DFT results

Pb<sub>2</sub>SSe (I4<sub>1</sub>/amd) was studied in HSEsol, where its calculated minimum direct energy gap equals 0.697 eV. Experimentally, PbS0.5Se0.5 (alloy, Fm-3m) has a band gap of 0.33 eV (300 K). In<sub>2</sub>PAs (P3m1) was studied in rSCAN, where its calculated largest energy gap near the Fermi level equals 0.495 eV and its calculated E<sub>gap</sub> (HOMO-LUMO) equals 0.495 eV. Within HSE06, the Mn<sub>Cu</sub> defect in TiCu<sub>2</sub>Al (P6<sub>3</sub>/mmc) (1/16 substitution) is found to have a substitutional energy of 1.71 eV. Within WC, Y<sub>5</sub>Ag (P4/mmm) is found to have a density of electronic states g(E) within roughly 0.4 eV on either side of the Fermi level of 1.525 states/eV per atom. the wurtzite AlAs (11-20) surface (P6<sub>3</sub>mc) (14.0 Å thick layer) was studied in r²SCAN, where its E<sub>vac</sub> − E<sub>CBM</sub> equals 3.81 eV. When AlAs (F-43m) is measured, the electron affinity is 3.5 eV (approximate value). Within OFR2, LiTl2TiCl6 (R-3) is found to have a density of electronic states g(E) within roughly 0.4 eV on either side of the Fermi level of 0.403 states/eV per atom, a spin polarisation near the Fermi level of 99.95 % and a largest local spin magnetic moment μ<sub>spin</sub> of 0.884 Bohr magnetons. Sr<sub>2</sub>Ag (C2/m) was studied in GGA-PBEsol, where its lowest q = 0 optical phonon frequency ν<sub>opt</sub> (minus sign if imaginary) equals 55.08 1/cm. the TiW (110) surface (Cmme) (7.7 Å thick layer) was studied in BEEF-vdW (remark: doubtful: it includes the strain energy of another functional's geometry), where its γ<sub>surf</sub> equals 2.77 J/m^2. Ti<sub>2</sub>Ir<sub>5</sub>Rh (I4/mmm) was studied in PET-MAD-S 1.6 (machine-learned potential), where its V/N equals 14.3 Å³ per atom. Within r2SCAN+rVV10, the PtPd<sub>2</sub>Cu (110) surface (Cmcm) (10.8 Å thick layer) is found to have a work function Φ of 5.05 eV. Within HSE06, the CuAlSTe (010) surface (Cc) (4.0 Å thick layer) is found to have a γ<sub>surf</sub> of 0.30 J/m^2. An ultrathin sheet of Ni<sub>2</sub>SeS<sub>3</sub> (P-3m1) (layer number N = 1) was studied in HISS, where its E<sub>vac</sub> − E<sub>CBM</sub> equals 5.13 eV. Au3Cu2 (I4/mmm) was studied in r²SCAN, where its calculated band gap equals 0.00 eV. Within M08-SO, Cs<sub>2</sub>K<sub>2</sub>OsO<sub>4</sub> (C2/m) is found to have a calculated E<sub>gap</sub> (HOMO-LUMO) of 4.286 eV and a largest local spin magnetic moment μ<sub>spin</sub> of 1.530 Bohr magnetons. Within HSE06, the YNi<sub>2</sub>CuGa<sub>4</sub> (11-20) surface (R-3m) (10.1 Å thick layer) (remark: doubtful: it includes the strain energy of another functional's geometry) is found to have a γ<sub>surf</sub> of 1.25 J/m^2. The Cu<sub>Ni</sub> defect in Ru<sub>2</sub>PtNiAl<sub>4</sub> (P4/mmm) (1/4 substitution) was studied in r²SCAN, where its a-axis length equals 3.023 Å, its lattice parameter c equals 11.56 Å, its ⟨d⟩ from the doped site to its 14 NNs equals 2.746 Å and its relative change in volume per atom equals 0.509 %. Within HSE06, the Vac<sub>Sb</sub><sup>0</sup> defect (next to 1 Al and 3 Ga) in In<sub>2</sub>Ga<sub>4</sub>AlSb<sub>7</sub> (Imm2) (28-atom host supercell, chemical potentials taken from the elemental phases) (remark: doubtful: it includes the strain energy of another functional's geometry) is found to have a formation energy of 3.39 eV. The Al<sub>Ga</sub><sup>0</sup> defect (site 1 of 3) in YGa<sub>6</sub>AlN<sub>8</sub> (P-42m) (cell size N<sub>atoms</sub> = 32) was studied in GGA-PBEsol, where its calculated largest energy gap near the Fermi level equals 1.781 eV and its calculated E<sub>gap</sub> (HOMO-LUMO) equals 1.781 eV. Within r²SCAN, TaAl (I4<sub>1</sub>/amd) is found to have an a-axis length of 3.929 Å and a lattice parameter c of 8.627 Å. Within r²SCAN, the Nb<sub>6</sub>Mo<sub>5</sub>Co (001) surface (Immm) (6.7 Å thick layer) is found to have a density of electronic states g(E) within roughly 0.2 eV on either side of the Fermi level of 1.036 states/eV per atom, a spin polarisation near the Fermi level of -2.12 % and a largest local spin magnetic moment μ<sub>spin</sub> of 1.753 Bohr magnetons. the YZrP<sub>2</sub> (10-10) surface (R-3m) (5.5 Å thick layer) was studied in r²SCAN, where its γ<sub>surf</sub> equals 1.99 J/m^2. ZnTe (R-3m) was studied in r2SCAN+D3(BJ), where its reciprocal of the direction-averaged inverse hole effective mass equals 0.359 m₀. As measured, ZnTe (zincblende, F-43m) has a hole mass of 0.68 m_e (300 K). the MgTl<sub>2</sub>SiSe<sub>4</sub> (100) surface (I-42m) (7.9 Å thick layer) was studied in GGA-PBEsol, where its γ<sub>surf</sub> equals 0.19 J/m^2. Within HSE06, the C14 Laves phase ScTc<sub>2</sub> (10-10) surface (4.5 Å thick layer) is found to have a density of electronic states g(E) within roughly 0.2 eV on either side of the Fermi level of 0.827 states/eV per atom.